Calculated properties

MACE-MPA-0+D3(BJ) (machine-learned potential) gives tetragonal ordered Ge2.5Si0.5N4 in I-4, tetragonal (under biaxial strain of +3% in the (001) plane) a volume of 11.5 Å³ per atom.
rigid-ion Morse (force field) predicts that orthorhombic Ba2SrSn3O9 in Cmmm, orthorhombic has a volume of 13.8 Å³ per atom.
DFT-r2SCAN gives chalcopyrite ZnSiAs2 a volume of 21.5 Å³ per atom.
DFT-PBEsol predicts that GaAlPSb in R3m (-3% biaxial strain in the (10-10) plane) has a volume of 23.3 Å³ per atom.
DFT-PBE gives rhombohedral Li16Nb2N8O in R-3, rhombohedral (under biaxial strain of +1.5% in the (11-20) plane) a volume of 9.9 Å³ per atom.
EAM (force field) gives B2 MgAg (under 12 GPa) a volume of 17.4 Å³ per atom. In the lab, MgAg (Pm-3m) at ambient pressure shows a volume of 16.85 Å³/atom (diffraction).
DFT-PBE gives orthorhombic Ti2CuAl in Cmmm, orthorhombic (uniaxially strained by +1.2% along [100]) a volume of 15.4 Å³ per atom.
DFT-PBEsol gives trigonal BaCa2F6 in P-3m1, trigonal (P3m1 atomic arrangement with 33% mixed pairs) a volume of 15.3 Å³ per atom.
DFT-r2SCAN predicts that orthorhombic Ag2S in P212121, orthorhombic has a volume of 18.3 Å³ per atom. When Ag2S (P21/c) is measured, the volume is 18.90 Å³/atom (diffraction).
DFT-PBEsol predicts that cubic ordered Al0.75Ga0.25N in Pm-3m, cubic (under 9 GPa) has a volume of 8.3 Å³ per atom.
optB88-vdW predicts that monoclinic Au2Ga2SbBi3 in Pm, monoclinic has a volume of 27.2 Å³ per atom.
optB86b-vdW predicts that cubic HfGe in Fm-3m, cubic has a volume of 19.9 Å³ per atom.
r²SCAN+rVV10 gives orthorhombic SnSi2O6 in C222, orthorhombic a volume of 16.0 Å³ per atom.
PBE+D3(BJ) predicts that Hf2ZrS6 in P-3m1 has a volume of 21.7 Å³ per atom.
DFT-PBE predicts that rhombohedral ZrNb3N4 in R-3m, rhombohedral (under 6 GPa) has a volume of 10.9 Å³ per atom.
DFT (LDA) predicts that rock-salt TiC in Fm-3m, cubic has a volume of 9.7 Å³ per atom. Experiment gives it a volume of 10.13 Å³/atom (diffraction).
SevenNet-l3i5+D3(BJ) (machine-learned potential) predicts that orthorhombic ordered Ga0.5Al0.5N in Pmn21, orthorhombic has a volume of 10.9 Å³ per atom.
DFT-PBE gives rhombohedral PtNi3Zn4 in R3, rhombohedral a volume of 13.2 Å³ per atom.
BLYP gives A15 Mo3Si in Pm-3n, cubic a volume of 15.4 Å³ per atom. When Mo3Si (Pm-3n) is measured, the volume is 14.64 Å³/atom (diffraction).
PET-OMAD-S (machine-learned potential) gives CsCl-type LiAg a volume of 15.0 Å³ per atom. In experiments on it, the volume is 15.90 Å³/atom (diffraction).
PBE+D3(BJ) gives 1T-HfS2 in P-3m1 (-3% biaxial strain in the (0001) plane) a volume of 20.5 Å³ per atom.
MEAM (force field) gives hexagonal FeCo9 in P-6m2, hexagonal (uniaxially strained by +1.5% along [1-100]) a volume of 11.2 Å³ per atom.
DFT-r2SCAN predicts that orthorhombic ordered Ba0.5Ca0.5H2 in Pmn21, orthorhombic has a volume of 15.2 Å³ per atom.
DFT-r2SCAN predicts that orthorhombic Hf2GeO6 in Immm, orthorhombic has a volume of 10.1 Å³ per atom.
DFT (LDA) gives Sr2ZnMoO6 in Fm-3m (+1% uniaxial strain along [001]) a volume of 11.9 Å³ per atom. Measurements on unstrained Sr2ZnMoO6 (I4/m) find a volume of 12.46 Å³/atom (diffraction).
PET-MAD-S 1.6 (machine-learned potential) predicts that monoclinic ordered Mg0.5Zn0.5O in C2/m, monoclinic (under biaxial strain of -1.5% in the (001) plane) has a volume of 9.4 Å³ per atom.
GFN1-xTB (tight binding) predicts that rhombohedral ordered Sn0.3Si0.7 in R3m, rhombohedral (under biaxial strain of -0.75% in the (0001) plane) has a volume of 24.7 Å³ per atom.
DFT-PBEsol gives ScInN2 in P4/mmm (+2.4% uniaxial strain along [110]) a volume of 12.0 Å³ per atom.
DFT-PBE gives monoclinic ZrTiV2Co4Si4 in Pm, monoclinic (under biaxial strain of -2% in the (001) plane) a volume of 12.7 Å³ per atom.
MACE-MPA-0 (machine-learned potential) predicts that monoclinic Ag2H2OSe in Pm, monoclinic has a volume of 16.8 Å³ per atom.
PBE+D3(BJ) predicts that MoAsI in R3m (-1% uniaxial strain along [1-100]) has a volume of 21.1 Å³ per atom.
GFN1-xTB (tight binding) gives orthorhombic ordered Si0.5Ge0.125Sn0.375 in Cmm2, orthorhombic (under biaxial strain of -0.8% in the (001) plane) a volume of 25.0 Å³ per atom.